First-principles data

r2SCAN predicts that substitutional Fe on the vanadium site (Fe_{V}) in TeV3 in Pm-3n (1 in 24) has an a-axis length of 4.882 Å, an average of the 14 shortest interatomic distances from the doping site of 2.843 Å and a ΔV_atom/V_atom of -0.056 %. HSE06 gives the (100) surface of LaSc2Rh9 in C2/m (12.6 Å film) a calculated bandgap energy of 0.0 eV. HSE06 predicts that HgS3Zn2 in Imm2 has a ΔEf of -0.7 eV atom⁻¹. PBEsol predicts that Au6Ag2In in C2/m has a calculated bandgap energy of 0.0 eV. r2SCAN+D3(BJ) predicts that the (010) facet of CdMg2Se4Zn in Cm (10.4 Å film) (remark: doubtful: it includes the strain energy of another functional's geometry) has a specific surface energy of 0.5 J/m^2. r2SCAN gives GeMn3 in Pm-3n a N(E) within ~0.4 eV of EF of 0.584 states/eV per atom, a DOS spin polarization near EF of -47.98 % and a largest on-site spin moment of 3.701 Bohr magnetons. Experimentally, GeMn3 (P63/mmc) has an ordered moment of 2.5 μB (for Mn, roughly, at 100 K, by neutron diffraction, on a powder). N12 predicts that the (11-20) surface of IrRh2Ni2Al5 in R3m (8.3 Å film) has a calculated bandgap energy of 0.0 eV. LAK predicts that GePd3Pt3Si2 in P3 has a N(E) within ~0.4 eV of EF of 0.203 states/eV per atom.